First-principles data

According to PBEsol, a W₂Mo(101̄0) slab (P3̄m1, No. 164) (thickness t = 11.6 Å) has an electron work function of 4.39 eV. According to PBE, V_{Ni}⁰ (site 6 of 8) in Ni₈GeSi₃ (Pm, No. 6) (24-atom host supercell) has a D(E) averaged from about 0.4 eV below to about 0.4 eV above E_F of 0.449 states/eV per atom. According to PBEsol, Ti substituting for Hf in HfZr3C4 (Cmmm) (under -2.4% of biaxial strain in the (110) plane, 1 in 4) has a D(E) averaged from about 0.4 eV below to about 0.4 eV above E_F of 0.152 states/eV per atom. At the LDA level, the (001) surface of rutile GeO2 (P42/mnm) (7.2 Å film) shows an ionization potential of 7.14 eV. According to PBE, an Y₂ScAlN₄(112̄0) slab (R3m, No. 160) (thickness t = 6.6 Å) has an average nearest-neighbor distance ⟨d_NN⟩ of 2.062 angstrom, a height difference between the highest and lowest nuclei in the film of 5.269 angstrom and a shortest interatomic distance d_min of 1.854 angstrom. According to r²SCAN, Pb₃CdSn₂Se₆ (Cmmm, No. 65) has a theoretical band gap E_g of 0.00 eV. According to optB88-vdW, a nanosheet of carbon (R3̄m, No. 166) (N = 3 layers) has an electron work function of 4.67 eV. Measurements on C (graphene monolayer, P63/mmc) find a work function of 4.4 eV (monolayer, UPS). According to r²SCAN, the (100) surface of RuCoNiCu (I-4m2) (3.6 Å film) has an ionization potential of 4.75 eV. At the PET-OMat-S+D3(BJ) (machine-learned potential) level, a nanosheet of shcherbinaite (vanadium(V) oxide) (N = 2 layers) shows a cleaving energy of 0.45 J/m2. According to PBE, AlSi₅Ge₆ (Cm, No. 8) (middle pair) has a minimum distance between the two aluminum atoms of 3.752 angstrom. According to PBE+D3(BJ), Ti₂ZrSSe₅ (P3m1, No. 156) has a unit-cell parameter a of 3.557 angstrom and a lattice parameter c of 17.55 angstrom. At the revPBE+D3(BJ) level, Cd_{Ga} in α-gallium(III) oxide (R3̄c, No. 167) (25% Cd doping) shows a total spin magnetic moment of the cell of 1 μ_B and a largest local spin magnetic moment μ_spin of 0.176 μ_B. According to PBEsol, ZrTaN₂ (C2/m, No. 12) has a formation energy per atom of -1.59 eV/atom. According to LAK, the (001) surface of CoSbS (P213) (5.8 Å film) (remark: doubtful: it includes the strain energy of another functional's geometry) has a surface energy per unit area of 0.79 J/m2. At the PBE level, a TaTiSi₄(110) slab (F222, No. 22) (thickness t = 4.1 Å) shows a D(E) averaged from about 0.2 eV below to about 0.2 eV above E_F of 0.686 states/eV per atom. According to LDA, Zn substituting for Ni (site 1 of 3) in Co2PdNi3 (P3m1) (under -3% of biaxial strain in the (0001) plane, 16.7% Zn) has a D(E) averaged from about 0.4 eV below to about 0.4 eV above E_F of 1.167 states/eV per atom, a spin polarization near the Fermi level of -54.43 %, a total spin magnetic moment of the cell of 9.512 μ_B and a largest local spin magnetic moment μ_spin of 1.683 μ_B. At the rev-vdW-DF2 level, a MoReS₂Te₂(110) slab (Imm2, No. 44) (thickness t = 15.3 Å) shows a theoretical band gap E_g of 0.00 eV. At the LDA (VWN)+U level, a nanosheet of nickel gallium sulfide (P3̄m1, No. 164) (N = 2 layers) (remark: not the ground state) shows a largest local spin magnetic moment μ_spin of 1.480 μ_B. According to PBEsol, a B2 NiMn(110) slab (thickness t = 8.1 Å) has an average nearest-neighbor distance ⟨d_NN⟩ of 2.436 angstrom, a height difference between the highest and lowest nuclei in the film of 6.222 angstrom and a shortest interatomic distance d_min of 2.378 angstrom. At the r²SCAN level, a zinc-blende gallium nitride(110) slab (thickness t = 9.5 Å) shows a theoretical band gap E_g of 1.96 eV. In experiments on bulk GaN (zincblende, F-43m), the band gap is 3.3 eV (0 K, direct). At the PET-MAD-S 1.6 (machine-learned potential) level, ZrTiSi₂ (Pmn2₁, No. 31) shows a volume per atom of 16.3 Å^3/atom. At the r²SCAN level, a ZrTi₂N₃(100) slab (C2/m, No. 12) (thickness t = 13.0 Å) shows a D(E) averaged from about 0.2 eV below to about 0.2 eV above E_F of 0.378 states/eV per atom. According to PBEsol, a NbSiC₂(112̄0) slab (P6₃mc, No. 186) (thickness t = 8.0 Å) has a surface energy per unit area of 1.92 J/m2. At the HSEsol level, a nanosheet of β-indium monoselenide (1L) shows an EA of 4.16 eV. Experiment gives InSe (layered, R3m) an electron affinity of 4.45 eV (few layers).